Computed values

crystal  space group  measured  theory  remark  compression modulus [GPa]
Pt-Tl compound PtTl2  I4/mcm, #140  -  LDA  -  95
MgBi2TiO6 (magnesium bismuth titanium oxide)  R-3, #148  -  MACE-MPA-0 (machine-learned potential)  -  99
trigonal Se  -  bulk modulus = 7.9 GPa (298 K, isothermal, crystalline)  SevenNet-l3i5 (machine-learned potential)  doubtful: it relaxed to a cell whose proportions differ from the given one's by over 8%  4
Ga5B2N7  R3m, #160  -  PET-OMat-S (machine-learned potential)  -  198
In2GaAsSb2  P3m1  -  r2SCAN  -  50
GeSi4C5  P3m1, #156  -  PET-OMAD-S (machine-learned potential)  -  206
SnGe3Te4  R-3m, #166  SnGe3Te4 (alloy, R3m): bulk modulus = 34 GPa (resonant ultrasound spectroscopy at room temperature)  PET-OMat-S (machine-learned potential)  -  41
Hf2TiNb2N5 (hafnium titanium niobium nitride)  Immm, #71  -  MACE-MPA-0 (machine-learned potential)  -  256
InAl2As3 (indium aluminum arsenide)  P3m1, #156  -  LDA  -  69
LiLaCdSb2 (lithium lanthanum cadmium antimonide)  Pmmm, #47  -  r2SCAN  -  50
tetragonal HfO2  -  HfO2 (PbCl2 type, Pnma): bulk modulus = 340 GPa  PBE  -  180
Li4CoCuIn2  R3m  -  MACE-MPA-0 (machine-learned potential)  -  47